Simulation summary

BaCaLaNbO6 in Cm, No. 8; r2SCAN; crystallographic density Dx 5.521 g cm⁻³; mean nearest-neighbour distance 2.133 angstrom; length of lattice vector a 10.19 angstrom; b 6.030 angstrom; lattice parameter c 5.989 angstrom; lattice angle β of the conventional cell 124.3 °
Ba2Cu2HfSe3S2 in C2/m, No. 12; r2SCAN; crystallographic density Dx 6.102 g cm⁻³; mean nearest-neighbour distance 2.549 angstrom; length of lattice vector a 13.91 angstrom; b 4.031 angstrom; lattice parameter c 9.478 angstrom; lattice angle β of the conventional cell 115.5 °
Ca2PdAu in Fm-3m, No. 225, -0.5% biaxial strain parallel to (110); r2SCAN; crystallographic density Dx 7.106 g cm⁻³; mean nearest-neighbour distance 3.066 angstrom; shortest center-to-vertex distance in the Ca coordination polyhedron 3.065 angstrom; largest Ca–ligand distance in the first coordination shell 3.087 angstrom; out-of-plane strain ε⊥ for the (110) orientation 0.452 %
FrLi3S2 in P-3m1, No. 164; r2SCAN; crystallographic density Dx 2.529 g cm⁻³; mean nearest-neighbour distance 2.510 angstrom; length of lattice vector a 5.960 angstrom; lattice parameter c 6.573 angstrom; average distance from the Li site to its 2 nearest neighbors 2.228 angstrom
GeFBr in C2/m, No. 12; r2SCAN+rVV10; crystallographic density Dx 3.942 g cm⁻³; mean nearest-neighbour distance 2.116 angstrom; length of lattice vector a 10.61 angstrom; b 3.818 angstrom; lattice parameter c 7.372 angstrom; lattice angle β of the conventional cell 104.6 °
Ca4TeO3 in Pm-3m, No. 221; r2SCAN; crystallographic density Dx 3.528 g cm⁻³; mean nearest-neighbour distance 2.704 angstrom; length of lattice vector a 5.407 angstrom; mean separation ⟨d⟩ between oxygen and its 6 closest neighbors 2.704 angstrom; mean separation ⟨d⟩ between tellurium and its 6 closest neighbors 2.704 angstrom
Sc2Zn3Al in Cm, No. 8; r2SCAN; crystallographic density Dx 4.958 g cm⁻³; mean nearest-neighbour distance 2.638 angstrom; length of lattice vector a 9.871 angstrom; b 4.319 angstrom; lattice parameter c 6.504 angstrom; lattice angle β of the conventional cell 130.9 °
HfSn2Se6 in C2/m, No. 12; r2SCAN+rVV10; crystallographic density Dx 6.256 g cm⁻³; mean nearest-neighbour distance 2.691 angstrom; length of lattice vector a 14.07 angstrom; b 3.796 angstrom; lattice parameter c 9.195 angstrom; lattice angle β of the conventional cell 105.8 °
CaMgInZn2 in F222, No. 22; r2SCAN; crystallographic density Dx 4.672 g cm⁻³; mean nearest-neighbour distance 2.739 angstrom; mean separation ⟨d⟩ between magnesium and its 8 closest neighbors 2.912 angstrom; mean separation ⟨d⟩ between indium and its 8 closest neighbors 2.912 angstrom
WAgNi4 in F-43m, No. 216; r2SCAN; crystallographic density Dx 12.06 g cm⁻³; mean nearest-neighbour distance 2.471 angstrom; length of lattice vector a 6.618 angstrom; average distance from the Ag site to its 16 nearest neighbors 2.775 angstrom
Sn4GePb3 in Pmm2, No. 25; r2SCAN; crystallographic density Dx 6.734 g cm⁻³; mean nearest-neighbour distance 2.828 angstrom; length of lattice vector a 4.648 angstrom; b 4.656 angstrom; lattice parameter c 13.32 angstrom; average distance from the Pb site to its 4 nearest neighbors 2.923 angstrom
cadmium diarsenide in P4_32_12, No. 96; r2SCAN; crystallographic density Dx 5.287 g cm⁻³; mean nearest-neighbour distance 2.481 angstrom; length of lattice vector a 5.640 angstrom; lattice parameter c 20.72 angstrom; average distance from the As site to its 2 nearest neighbors 2.428 angstrom [lab value: CdAs2 (tetragonal, I4122): density 5.88 g/cm³]
ScLa2Zn3 in P4/mmm, No. 123; r2SCAN; crystallographic density Dx 6.128 g cm⁻³; mean nearest-neighbour distance 3.051 angstrom; length of lattice vector a 3.518 angstrom; lattice parameter c 11.36 angstrom; average distance from the Sc site to its 8 nearest neighbors 2.870 angstrom
BaSrSnTe3 in C2/m; PBEsol; crystallographic density Dx 5.499 g cm⁻³; mean nearest-neighbour distance 3.224 angstrom; length of lattice vector a 24.27 angstrom; b 4.680 angstrom; lattice parameter c 8.189 angstrom; lattice angle β of the conventional cell 109.4 °
AgAuCu2Sn8 in I4/mmm, No. 139; r2SCAN; crystallographic density Dx 8.019 g cm⁻³; mean nearest-neighbour distance 2.822 angstrom; length of lattice vector a 6.562 angstrom; lattice parameter c 13.29 angstrom; average distance from the Ag site to its 8 nearest neighbors 2.908 angstrom
RbCdAs in P4/nmm, No. 129; r2SCAN; crystallographic density Dx 5.101 g cm⁻³; mean nearest-neighbour distance 3.053 angstrom; length of lattice vector a 4.638 angstrom; lattice parameter c 8.256 angstrom; average distance from the Rb site to its 9 nearest neighbors 3.629 angstrom
MgSn3 in I4/mmm, No. 139; PBEsol; crystallographic density Dx 6.316 g cm⁻³; mean nearest-neighbour distance 3.219 angstrom; length of lattice vector a 4.552 angstrom; lattice parameter c 9.653 angstrom; average distance from the Mg site to its 12 nearest neighbors 3.285 angstrom
Hg2STe in P3m1; r2SCAN; crystallographic density Dx 7.602 g cm⁻³; mean nearest-neighbour distance 2.651 angstrom; length of lattice vector a 4.419 angstrom; lattice parameter c 21.73 angstrom; average distance from the Hg site to its 4 nearest neighbors 2.715 angstrom
ZrHfO4 in I4_1/a, No. 88; r2SCAN; crystallographic density Dx 8.302 g cm⁻³; mean nearest-neighbour distance 2.052 angstrom; length of lattice vector a 5.066 angstrom; lattice parameter c 10.40 angstrom; mean separation ⟨d⟩ between hafnium and its 4 closest neighbors 2.046 angstrom
CsAgBr2 in R-3m; r2SCAN; crystallographic density Dx 4.931 g cm⁻³; mean nearest-neighbour distance 3.112 angstrom; length of lattice vector a 4.499 angstrom; lattice parameter c 23.09 angstrom; average distance from the Cs site to its 6 nearest neighbors 3.543 angstrom
Sr4Au4BiSb3 in P-43m, No. 215; r2SCAN; crystallographic density Dx 8.138 g cm⁻³; mean nearest-neighbour distance 3.038 angstrom; length of lattice vector a 7.044 angstrom; mean separation ⟨d⟩ between bismuth and its 4 closest neighbors 3.088 angstrom; mean separation ⟨d⟩ between antimony and its 4 closest neighbors 3.038 angstrom
Mo3B4 in Immm; r2SCAN; crystallographic density Dx 8.178 g cm⁻³; mean nearest-neighbour distance 2.025 angstrom; length of lattice vector a 3.072 angstrom; b 3.150 angstrom; lattice parameter c 13.89 angstrom; average distance from the Mo site to its first coordination shell 2.360 angstrom
cesium hexabromoniobate(V) in R-3m, No. 166; r2SCAN; crystallographic density Dx 3.768 g cm⁻³; mean nearest-neighbour distance 2.728 angstrom; length of lattice vector a 7.344 angstrom; lattice parameter c 19.96 angstrom; average distance from the Br site to its first coordination shell 2.529 angstrom
rutile MoO2 in P42/mnm; r2SCAN; crystallographic density Dx 6.204 g cm⁻³; mean nearest-neighbour distance 1.998 angstrom; length of lattice vector a 4.635 angstrom; lattice parameter c 3.189 angstrom; average distance from the Mo site to its 6 nearest neighbors 2.029 angstrom [lab value: a = 4.847, c = 2.814 Å (diffraction); MoO2 (P21/c): density 6470 kg/m³, or 6.47 g/cm³ (298 K)]